{"compound": "ordered Ta0.8Nb0.2C", "space_group": "I4/mmm", "method": "PET-OMAD-S (machine-learned potential)", "Hill shear modulus [GPa]": 152.2, "Young's modulus (Voigt–Reuss–Hill average) [GPa]": 390.8, "elastic constant C11 [GPa]": 493.3, "elastic constant C12 [GPa]": 278.5, "elastic constant C13 [GPa]": 133.2, "elastic constant C33 [GPa]": 636.2}
{"compound": "C40 VSi2", "space_group": "P6422", "method": "MACE-MPA-0 (machine-learned potential)", "Hill shear modulus [GPa]": 148.8, "Young's modulus (Voigt–Reuss–Hill average) [GPa]": 365.7, "total-energy difference E − E_P6222 [meV per atom]": 0.00, "Hill-averaged Poisson ratio": 0.229, "isotropic aggregate VP [km/s]": 9.492, "speed of sound (shear waves, polycrystal) [km/s]": 5.629, "measured": "shear modulus 142 GPa, Young's modulus 331 GPa, Poisson's ratio 0.158 (single crystal, Hill average of measured single-crystal elastic constants), longitudinal speed of sound 8.76 km/s (by ultrasonic measurement), transverse speed of sound 5.54 km/s (by ultrasonic measurement)"}
{"compound": "CuAu-ordered InGaSb2", "space_group": "P-4m2", "method": "PET-MAD-S 1.6 (machine-learned potential)", "Hill shear modulus [GPa]": 23.90, "Young's modulus (Voigt–Reuss–Hill average) [GPa]": 60.76, "elastic constant C11 [GPa]": 79.79, "elastic constant C12 [GPa]": 18.61, "elastic constant C13 [GPa]": 33.93, "elastic constant C33 [GPa]": 65.98}
{"compound": "InAl2Bi3", "space_group": "P3m1", "method": "BLYP+D3", "remark": "doubtful: the k-mesh, or the interpolation on it, may be too coarse", "Hill shear modulus [GPa]": 16.44, "Young's modulus (Voigt–Reuss–Hill average) [GPa]": 43.15, "elastic constant C11 [GPa]": 60.72, "elastic constant C12 [GPa]": 33.67, "Hill-averaged Poisson ratio": 0.312, "isotropic aggregate VP [km/s]": 3.139}
{"compound": "NaYIr5Cu5", "space_group": "Cmm2", "method": "PET-MAD-S 1.6 (machine-learned potential)", "Hill shear modulus [GPa]": 58.52, "Young's modulus (Voigt–Reuss–Hill average) [GPa]": 156.0}
{"compound": "InS", "space_group": "P63/mmc", "system": "lattice fixed to that of InSe", "method": "rev-vdW-DF2", "Hill shear modulus [GPa]": 9.32, "Young's modulus (Voigt–Reuss–Hill average) [GPa]": 20.76, "elastic constant C11 [GPa]": 50.77, "elastic constant C12 [GPa]": 9.66, "elastic constant C13 [GPa]": 0.44}
{"compound": "ZnSe", "space_group": "P63mc", "system": "lattice fixed to that of ZnS", "method": "DFT-LDA", "Hill shear modulus [GPa]": 23.50, "Young's modulus (Voigt–Reuss–Hill average) [GPa]": 66.67, "elastic constant C11 [GPa]": 166.0, "elastic constant C12 [GPa]": 127.5, "elastic constant C13 [GPa]": 107.0, "measured": "unstrained ZnSe (F-43m): shear modulus 29.1 GPa, Young's modulus 70.3 GPa (polycrystal, CVD material)"}
{"compound": "ordered AlAs0.5Sb0.5", "space_group": "P-4m2", "system": "lattice fixed to that of Ga2AsSb", "method": "DFT (PBE)", "Hill shear modulus [GPa]": 33.14, "Young's modulus (Voigt–Reuss–Hill average) [GPa]": 83.17, "elastic constant C11 [GPa]": 107.3, "elastic constant C12 [GPa]": 22.10, "elastic constant C13 [GPa]": 41.20}
{"compound": "InAlPAs", "space_group": "Pmm2", "method": "PET-OMat-S (machine-learned potential)", "Hill shear modulus [GPa]": 34.38, "Young's modulus (Voigt–Reuss–Hill average) [GPa]": 87.33, "Hill-averaged Poisson ratio": 0.270, "empirically estimated Vickers hardness [GPa]": 5.191, "isotropic aggregate VP [km/s]": 5.133, "speed of sound (shear waves, polycrystal) [km/s]": 2.881}
{"compound": "ScAl5N6", "space_group": "P3m1", "method": "PET-MAD-S 1.6 (machine-learned potential)", "Hill shear modulus [GPa]": 89.25, "Young's modulus (Voigt–Reuss–Hill average) [GPa]": 230.5, "elastic constant C11 [GPa]": 340.5, "elastic constant C12 [GPa]": 114.5, "elastic constant C13 [GPa]": 104.9, "elastic constant C33 [GPa]": 326.3}
{"compound": "ordered PdSn0.5Si0.5", "space_group": "Pmn21", "method": "PET-MAD-S 1.6 (machine-learned potential)", "Hill shear modulus [GPa]": 46.69, "Young's modulus (Voigt–Reuss–Hill average) [GPa]": 123.2, "Hill-averaged Poisson ratio": 0.319, "isotropic aggregate VP [km/s]": 4.483, "speed of sound (shear waves, polycrystal) [km/s]": 2.312, "Debye temperature ΘD from the average sound velocity [K]": 299.2}
{"compound": "HfZr2SiO8", "space_group": "Pmmm", "method": "SevenNet-l3i5 (machine-learned potential)", "Hill shear modulus [GPa]": 71.89, "Young's modulus (Voigt–Reuss–Hill average) [GPa]": 195.3, "Hill-averaged Poisson ratio": 0.358, "isotropic aggregate VP [km/s]": 7.365, "speed of sound (shear waves, polycrystal) [km/s]": 3.462, "Debye temperature ΘD from the average sound velocity [K]": 507.8}
{"compound": "InGaAlAs3", "space_group": "P3m1", "method": "r2SCAN+D3(BJ)", "Hill shear modulus [GPa]": 39.34, "Young's modulus (Voigt–Reuss–Hill average) [GPa]": 99.50, "elastic constant C11 [GPa]": 127.7, "elastic constant C12 [GPa]": 43.57, "elastic constant C13 [GPa]": 36.17}
{"compound": "CdMg2CuO4", "space_group": "Pm", "method": "PET-OMat-S (machine-learned potential)", "Hill shear modulus [GPa]": 24.21, "Young's modulus (Voigt–Reuss–Hill average) [GPa]": 67.42, "Hill-averaged Poisson ratio": 0.392, "isotropic aggregate VP [km/s]": 5.492, "speed of sound (shear waves, polycrystal) [km/s]": 2.313, "Debye temperature ΘD from the average sound velocity [K]": 329.2}
{"compound": "wurtzite GaP", "method": "PET-OMAD-S (machine-learned potential)", "Hill shear modulus [GPa]": 44.38, "Young's modulus (Voigt–Reuss–Hill average) [GPa]": 111.7, "elastic constant C11 [GPa]": 141.3, "elastic constant C12 [GPa]": 53.39, "elastic constant C13 [GPa]": 34.93, "elastic constant C33 [GPa]": 165.2, "measured": "GaP (F-43m): shear modulus 56 GPa (polycrystal, 298 K), Young's modulus 140 GPa"}
{"compound": "VSiC2", "space_group": "P63mc", "method": "PET-OMat-S (machine-learned potential)", "Hill shear modulus [GPa]": 84.07, "Young's modulus (Voigt–Reuss–Hill average) [GPa]": 220.3, "elastic constant C11 [GPa]": 340.8, "elastic constant C12 [GPa]": 123.9, "elastic constant C13 [GPa]": 109.3, "elastic constant C33 [GPa]": 377.0}
{"compound": "LiBaCl3", "space_group": "Pm-3m", "method": "PBE+D3", "Hill shear modulus [GPa]": 20.42, "Young's modulus (Voigt–Reuss–Hill average) [GPa]": 51.14, "elastic constant C11 [GPa]": 62.36, "elastic constant C12 [GPa]": 20.41, "elastic constant C44 [GPa]": 20.06}
{"compound": "ordered CdS0.25Te0.75", "space_group": "Pmm2", "method": "Stillinger-Weber (force field)", "Hill shear modulus [GPa]": 22.86, "Young's modulus (Voigt–Reuss–Hill average) [GPa]": 58.86, "Hill-averaged Poisson ratio": 0.287, "isotropic aggregate VP [km/s]": 3.664, "speed of sound (shear waves, polycrystal) [km/s]": 2.002, "Debye temperature ΘD from the average sound velocity [K]": 210.6}
{"compound": "Nb3CS2", "space_group": "P-3m1", "method": "MACE-MPA-0 (machine-learned potential)", "Hill shear modulus [GPa]": 68.10, "Young's modulus (Voigt–Reuss–Hill average) [GPa]": 179.9, "elastic constant C11 [GPa]": 276.2, "elastic constant C12 [GPa]": 103.1, "elastic constant C13 [GPa]": 122.1, "elastic constant C33 [GPa]": 257.9}
{"compound": "rhombohedral BaTiO3", "method": "DFT (PBEsol)", "Hill shear modulus [GPa]": 59.79, "Young's modulus (Voigt–Reuss–Hill average) [GPa]": 154.4, "total-energy difference E − E_Amm2 [meV per atom]": -0.27, "Hill-averaged Poisson ratio": 0.291, "isotropic aggregate VP [km/s]": 5.768, "measured": "BaTiO3 (P4mm): Young's modulus 110 GPa (ceramic, poled), Poisson's ratio 0.31 (ceramic, density 5.5 g/cm3), longitudinal speed of sound 5.47 km/s (thickness mode of piezoelectric plate); BaTiO3 (tetragonal, P4mm): shear modulus 67 GPa (293 K, polycrystal average from single-crystal data)"}
{"compound": "La2FeAlO6", "space_group": "P4/mmm", "method": "SevenNet-0 (machine-learned potential)", "Hill shear modulus [GPa]": 92.02, "Young's modulus (Voigt–Reuss–Hill average) [GPa]": 235.3, "Hill-averaged Poisson ratio": 0.279, "isotropic aggregate VP [km/s]": 6.802, "speed of sound (shear waves, polycrystal) [km/s]": 3.767, "Debye temperature ΘD from the average sound velocity [K]": 550.5}
{"compound": "BaSrHfTiO6", "space_group": "P42/mmc", "method": "MACE-MPA-0 (machine-learned potential)", "Hill shear modulus [GPa]": 101.4, "Young's modulus (Voigt–Reuss–Hill average) [GPa]": 252.7, "elastic constant C11 [GPa]": 302.2, "elastic constant C12 [GPa]": 100.5, "elastic constant C13 [GPa]": 94.95, "elastic constant C33 [GPa]": 307.0}
{"compound": "Ba2PbTiO6", "space_group": "Fm-3m", "method": "SevenNet-l3i5+D3(BJ) (machine-learned potential)", "Hill shear modulus [GPa]": 79.49, "Young's modulus (Voigt–Reuss–Hill average) [GPa]": 200.9, "elastic constant C11 [GPa]": 245.2, "elastic constant C12 [GPa]": 90.08, "elastic constant C44 [GPa]": 80.79, "Hill-averaged Poisson ratio": 0.264}
{"compound": "InTe", "space_group": "P63/mmc", "method": "MACE-MPA-0+D3(BJ) (machine-learned potential)", "Hill shear modulus [GPa]": 11.87, "Young's modulus (Voigt–Reuss–Hill average) [GPa]": 30.35, "elastic constant C11 [GPa]": 49.74, "elastic constant C12 [GPa]": 20.17, "elastic constant C13 [GPa]": 10.62, "elastic constant C33 [GPa]": 31.64}